Rb2CdSnTe4 (I-42m) by DFT-PBEsol → stiffness matrix element C13 8.43 GPa, stiffness matrix element C33 44.45 GPa, stiffness matrix element C44 7.41 GPa, Voigt-Reuss-Hill Poisson ratio ν_VRH 0.273, longitudinal sound velocity v_l (polycrystalline) 2.378 km/s, isotropic aggregate V_S 1.329 km/s
monoclinic Mg2SnCdSe4 (C2/m) by DFT-PBEsol → unit-cell edge length a 13.30 Å, b 3.989 Å, c 6.865 Å, density 5.513 g/cm3, average nearest-neighbour interatomic distance 2.771 Å, ∠(a, c) of the conventional cell 99.86 degrees
anatase (titania) by DFT-PBEsol → unit-cell edge length a 3.773 Å, c 9.564 Å, density 3.896 g/cm3, average nearest-neighbour interatomic distance 1.930 Å, distance from titanium to the closest atom in its first coordination shell 1.930 Å, d_max from Ti to its first coordination shell 1.985 Å [lab value: a = 3.78, c = 9.49 Å (anatase), density = 3.9 g/cm³ (anatase, specific gravity)]
monoclinic C16F8I2 (P21/c), pressure: 2 GPa by rVV10 → volume 13.4 Å3/atom [lab value: C16F8I2 (P21/c) at ambient pressure: volume = 15.33 Å³/atom (123 K, diffraction)]
rock-salt mercuric sulfide (Fm-3m) by DFT-PBEsol (remark: doubtful) → shear modulus (VRH average) 22.84 GPa, Young's modulus E in the Hill approximation 62.69 GPa, Voigt-Reuss-Hill Poisson ratio ν_VRH 0.373, longitudinal sound velocity v_l (polycrystalline) 3.450 km/s, isotropic aggregate V_S 1.555 km/s, Debye temperature Θ_D from the average sound velocity 190.9 K [lab value: HgS (cinnabar, P3121): longitudinal speed of sound = 2.4 km/s, transverse speed of sound = 1.27 km/s; HgS (phase not stated): Debye temperature = 152 K (calorimetric, extrapolated to 0 K)]
triclinic Ni6Ag2Sn4BiSb (P1) by DFT-PBEsol → DOS near E_F (about ±0.4 eV) 0.488 states/eV per atom
tetragonal Ba2AgSbO6 (I4/m), +1.2% [001] uniaxial strain by DFT-r2SCAN → calculated band gap 1.05 eV
W2CoRh (P1), P1 order with 67% unlike pairs by DFT-PBEsol → DOS near E_F (about ±0.4 eV) 0.816 states/eV per atom
triclinic C9H5N (P-1), pressure: 1 GPa by r2SCAN+D3(BJ) (remark: without LO-TO splitting) → ω_max(Γ) 3220 1/cm
orthorhombic Ba2SnOS3 (Immm) by DFT-PBEsol → softest optical mode frequency at q = 0 (negative if unstable) -67.21 1/cm
GaAl3P4 (Pmm2) by DFT-HSE06 → calculated smallest direct gap 2.295 eV
Hf3Zr3CoBi2 (P-62m) by DFT-PBEsol → formation enthalpy -0.42 eV/atom
tetragonal CoZn3 (I4/mmm) by HISS → calculated band gap 0.00 eV
cubic LuNi4Cu3O12 (Im-3) by DFT-PBEsol → Voigt-Reuss-Hill Poisson ratio ν_VRH 0.330, longitudinal sound velocity v_l (polycrystalline) 6.915 km/s, isotropic aggregate V_S 3.481 km/s, Debye temperature Θ_D from the average sound velocity 558.9 K
tetragonal Hf2MnPt9 (P4/mmm) by SevenNet-l3i5 (machine-learned potential) → stiffness matrix element C44 78.90 GPa, Voigt-Reuss-Hill Poisson ratio ν_VRH 0.350, longitudinal sound velocity v_l (polycrystalline) 4.072 km/s, isotropic aggregate V_S 1.958 km/s, Debye temperature Θ_D from the average sound velocity 258.9 K
hexagonal Pt5Ag (P-62m) by DFT-PBEsol (remark: without LO-TO splitting) → ω_max(Γ) 188 1/cm
rhombohedral In3Ga4P6As (R3m), under biaxial strain of +3% in the (0001) plane by DFT-HSE06 → volume 24.0 Å3/atom
triclinic HfTiZr2Se2Te6 (P1) by r2SCAN+D3(BJ) → formation enthalpy -1.10 eV/atom
rhombohedral Cd4CuO5 (R3m), pressure: 8 GPa by DFT-r2SCAN → DOS near E_F (about ±0.2 eV) 0.242 states/eV per atom, spin polarisation near the Fermi level -88.30 %, maximum local spin moment 0.610 μ_B
tetragonal V4GaB (P4/mcc) by DFT (LDA) → DOS near E_F (about ±0.4 eV) 0.687 states/eV per atom
trigonal cadmium hexafluorozirconate (P-31c), under biaxial strain of -0.5% in the (0001) plane by DFT-HSE06 → volume 17.1 Å3/atom
MnCuS2 (R-3m) by PET-OMat-S (machine-learned potential) → stiffness matrix element C44 9.20 GPa, Voigt-Reuss-Hill Poisson ratio ν_VRH 0.355
triclinic C8H6N2O2S4 (P-1), pressure: 4 GPa by HSE06+D3 → volume 10.5 Å3/atom [lab value: C8H6N2O2S4 (P-1) at ambient pressure: volume = 12.81 Å³/atom (298 K, diffraction)]
URh2Si2 (Fmmm) by PBEsol+SOC → net magnetic moment μ 0.00 μ_B/atom